DFT results

| compound | symmetry | system | theory | result | experiment |
|---|---|---|---|---|---|
| cubic Li2AgIn | F-43m, #216 | - | GGA-PBEsol | elastic constant C44 42.34 GPa; Poisson's ratio (Hill average) 0.318 | - |
| tetragonal HfTaNb2C4 | I-4m2, #119 | - | PET-OMAD-S (machine-learned potential) | elastic constant C44 113.3 GPa; Poisson's ratio (Hill average) 0.265; longitudinal speed of sound in a polycrystal 6.596 km/s; transverse speed of sound in a polycrystal 3.732 km/s; elastic Debye temperature 551.3 K | - |
| tetragonal BAl2AsSb2 | I-4m2, #119 | - | GGA-PBEsol | elastic constant C44 49.61 GPa; Poisson's ratio (Hill average) 0.264; Vickers hardness (empirical estimate) 6.048 GPa; longitudinal speed of sound in a polycrystal 5.235 km/s; transverse speed of sound in a polycrystal 2.963 km/s; elastic Debye temperature 343.7 K | - |
| wurtzite MgS | P63mc | - | PET-OMAD-S (machine-learned potential) | elastic constant C44 16.11 GPa; Poisson's ratio (Hill average) 0.373; longitudinal speed of sound in a polycrystal 6.057 km/s; transverse speed of sound in a polycrystal 2.724 km/s; elastic Debye temperature 323.9 K | - |
| trigonal AlB2N2P | P3m1, #156 | - | PET-OMat-S (machine-learned potential) | elastic constant C44 24.08 GPa; Poisson's ratio (Hill average) 0.348; longitudinal speed of sound in a polycrystal 9.547 km/s; transverse speed of sound in a polycrystal 4.606 km/s; elastic Debye temperature 725.1 K | - |
| body-centered cubic vanadium metal | - | - | GGA-PBEsol | elastic constant C44 22.69 GPa; Drude plasma energy (mean over directions) 8.443 eV; resistivity times mean free path, ρλ (mean over directions) 3.365 10⁻¹⁶ Ω m²; Poisson's ratio (Hill average) 0.412; longitudinal speed of sound in a polycrystal 6.151 km/s; transverse speed of sound in a polycrystal 2.378 km/s | C44 43 GPa (bcc), plasma energy 4.92 eV (from infrared Drude fit, optical), Poisson's ratio 0.365 (bcc), longitudinal speed of sound 6015 m/s (bcc, polycrystal), transverse speed of sound 2.87 km/s (cubic, 0 K) |
| HfTiCN | P3m1 | - | SevenNet-l3i5 (machine-learned potential) | elastic constant C44 94.40 GPa; Poisson's ratio (Hill average) 0.285; longitudinal speed of sound in a polycrystal 6.650 km/s; transverse speed of sound in a polycrystal 3.648 km/s; elastic Debye temperature 541.0 K | HfTiCN (alloy, Fm-3m): Poisson's ratio 0.21 (sound velocity) |
| trigonal GeSSe | P3m1, #156 | - | PBEsol+D3 | elastic constant C44 11.66 GPa; Poisson's ratio (Hill average) 0.274 | - |
| fcc lanthanum metal | Fm-3m, #225 | - | GGA-PBEsol | elastic constant C44 22.30 GPa; Poisson's ratio (Hill average) 0.231; longitudinal speed of sound in a polycrystal 2.711 km/s; transverse speed of sound in a polycrystal 1.604 km/s; elastic Debye temperature 163.2 K | C44 18 GPa (fcc, single crystal, 298 K, metastable fcc phase), Poisson's ratio 0.28 (fcc, polycrystal, derived from measured elastic moduli), Debye temperature 142 K (β, fcc); La (P63/mmc): longitudinal speed of sound 2.8 km/s, transverse speed of sound 1.51 km/s |
| D022-TiGa3 | - | - | PET-OMAD-S (machine-learned potential) | elastic constant C44 66.95 GPa; Poisson's ratio (Hill average) 0.233; longitudinal speed of sound in a polycrystal 5.279 km/s; transverse speed of sound in a polycrystal 3.114 km/s; elastic Debye temperature 414.5 K | - |
| fcc aluminium | - | at 6 GPa | GGA-PBEsol | elastic constant C44 53.32 GPa; Poisson's ratio (Hill average) 0.312; longitudinal speed of sound in a polycrystal 7.630 km/s; transverse speed of sound in a polycrystal 3.988 km/s; elastic Debye temperature 536.3 K | Al (Fm-3m) at ambient pressure: Poisson's ratio 0.33 (cast), longitudinal speed of sound 6.42 km/s (polycrystal, 295 K), transverse speed of sound 3040 m/s (298 K, rolled); Al (fcc, Fm-3m) at ambient pressure: C44 28 GPa (single crystal, 300 K, literature measurements), Debye temperature 428 K |
| AgAl | P63/mmc | - | PET-OMat-S (machine-learned potential) | elastic constant C44 30.10 GPa; Poisson's ratio (Hill average) 0.356; longitudinal speed of sound in a polycrystal 4.299 km/s; transverse speed of sound in a polycrystal 2.030 km/s; elastic Debye temperature 265.2 K | - |
| cubic Li2CuSn | F-43m, #216 | - | DFT-LDA | elastic constant C44 66.39 GPa; Poisson's ratio (Hill average) 0.248; longitudinal speed of sound in a polycrystal 4.713 km/s; transverse speed of sound in a polycrystal 2.728 km/s; elastic Debye temperature 369.4 K | - |
| AlB2-type niobium diboride | P6/mmm, #191 | - | PET-OMAD-S (machine-learned potential) | elastic constant C44 219.7 GPa; Poisson's ratio (Hill average) 0.207; longitudinal speed of sound in a polycrystal 8.461 km/s; transverse speed of sound in a polycrystal 5.144 km/s; elastic Debye temperature 810.1 K | Debye temperature 701 K |
| MoVC2 | R-3m | - | PET-OMAD-S (machine-learned potential) | elastic constant C44 181.6 GPa; Poisson's ratio (Hill average) 0.288; longitudinal speed of sound in a polycrystal 8.238 km/s; transverse speed of sound in a polycrystal 4.493 km/s; elastic Debye temperature 705.3 K | - |
| B1 calcium monoselenide | - | - | DFT-LDA | elastic constant C44 28.65 GPa; Poisson's ratio (Hill average) 0.230; longitudinal speed of sound in a polycrystal 5.152 km/s; transverse speed of sound in a polycrystal 3.050 km/s; elastic Debye temperature 347.4 K | - |